ZnGeN$_2$ (P2$_1$/c) was studied in GLLB-SC, where its computed minimum vertical band gap equals 2.859 eV. When ZnGeN2 (Pna21) is measured, the band gap is 3.2 eV.

Within HSE06@PBE, CaPbHf2O6 (P4/mmm) is found to have a computed minimum vertical band gap of 4.456 eV.

Within r2SCAN+D3(BJ), SiPBr (Ima2) (constrained to the SiPI lattice) is found to have a computed minimum vertical band gap of 1.665 eV.

cubic CsPbF$_3$ (ε_[111] = -0.5%, uniaxial) was studied in LDA, where its computed minimum vertical band gap equals 2.185 eV.

rock-salt SrTe (Fm-3m) (+2% uniaxial strain along [111]) was studied in PBEsol, where its computed minimum vertical band gap equals 2.301 eV. Measurements on unstrained SrTe (Fm-3m) find a smallest direct gap of 3.6 eV (optical spectroscopy).

1T-HfS2 (P-3m1) (+1% biaxial strain in the (0001) plane) was studied in LDA, where its computed minimum vertical band gap equals 1.591 eV.

Within GW (G₀W₀@LDA), rutile GeO$_2$ is found to have a computed minimum vertical band gap of 3.136 eV. In the lab, it shows a band gap of 4.68 eV (rutile, 10 K, optical absorption).

Within PBE, YNbO4 (Cmmm) is found to have a computed minimum vertical band gap of 2.432 eV. In the lab, YNbO4 (C2/c) shows a band gap of 4.1 eV.

Within HSE06@PBE, CaWO$_4$ (I4$_1$/a) (ε$_{biax}$ = -3% in the (001) plane, all other strains zero) is found to have a computed minimum vertical band gap of 5.829 eV.

Within PBE, orthorhombic MgGeN2 (Pna21) (+1.5% biaxial strain in the (001) plane, other dimensions held) is found to have a computed minimum vertical band gap of 2.582 eV. In the lab, MgGeN2 (Pna21) shows a band gap of 4.28 eV (film, optical transmittance).

NaAgClI (P4/mmm) was studied in revPBE, where its computed minimum vertical band gap equals 2.716 eV.

PbTiO2S (P4mm) was studied in GW (G₀W₀@PBE), where its computed minimum vertical band gap equals 2.815 eV.